When 8H-ZnS is calculated with PBE0@PBE, the calculated bandgap energy is 3.9 eV. Measurements on it find a band gap of 3.83 eV (8H).
We ran LDA on coesite (SiO₂) (#15) (ε_biax = +2.25% in the (001) plane) and found that its calculated bandgap energy is 5.4 eV. In the lab, unstrained SiO2 (phase not stated) shows a band gap of 9.0 eV (indirect).
We ran revPBE on rhombohedral Cu1 Ga1 O1 Se1 (#160) and found that its calculated bandgap energy is 0.0 eV.
When cubic Al1 Zr1 (#221) is calculated with revTPSS, the calculated bandgap energy is 0.0 eV. In experiments on Al1 Zr1 (Cmcm), the band gap is 0 eV (metallic, no gap).
When Sn3SiO8 (Cmmm) (Pmmm order with 50% unlike pairs) is calculated with PBE, the calculated bandgap energy is 1.0 eV.
When trigonal Mg1 Te2 Zn1 (#156) (ε_biax = +3% in the (112̄0) plane) is calculated with HSE06@PBE, the calculated bandgap energy is 1.9 eV.
We ran PW91 on monoclinic LiBO₂ (under 2 GPa pressure) and found that its calculated bandgap energy is 6.1 eV. In the lab, LiBO2 (P21/c) at ambient pressure shows an optical gap of 7.56 eV (vacuum-UV transmission cutoff).
We ran TPSS on orthorhombic Ge1 S1 (#63) and found that its calculated bandgap energy is 0.5 eV. Measurements on Ge1 S1 (B16, Pnma) find a band gap of 1.77 eV.
When Cu2AlGaO4 (P-3m1) is calculated with PW91, the calculated bandgap energy is 1.2 eV. As measured, CuAl0.5Ga0.5O2 (alloy, R-3m) has a band gap of 2.84 eV (optical absorption).
We ran PBE0 on wurtzite AlN (P63mc) and found that its calculated bandgap energy is 6.3 eV. In the lab, it shows a band gap of 6.1 eV (direct).
We ran PBE on rhombohedral C7 Si6 Sn1 (#160) (ε_biax = -1% in the (112̄0) plane) and found that its calculated bandgap energy is 0.5 eV.
We ran LDA on LaLuGa2O6 (I-42m) and found that its calculated bandgap energy is 3.8 eV.
When TaVO5 (I4mm) (at 4 GPa) is calculated with PBEsol, the calculated bandgap energy is 0.2 eV.
When cubic Ag2 Mg1 Sc1 (#225) is calculated with vdW-DF-C09, the calculated bandgap energy is 0.0 eV.
We ran LDA on Ta2W2Se5Te3 (P3m1) and found that its calculated bandgap energy is 0.0 eV.
We ran PBE0 on antiperovskite Ca₃NSb and found that its calculated bandgap energy is 1.9 eV.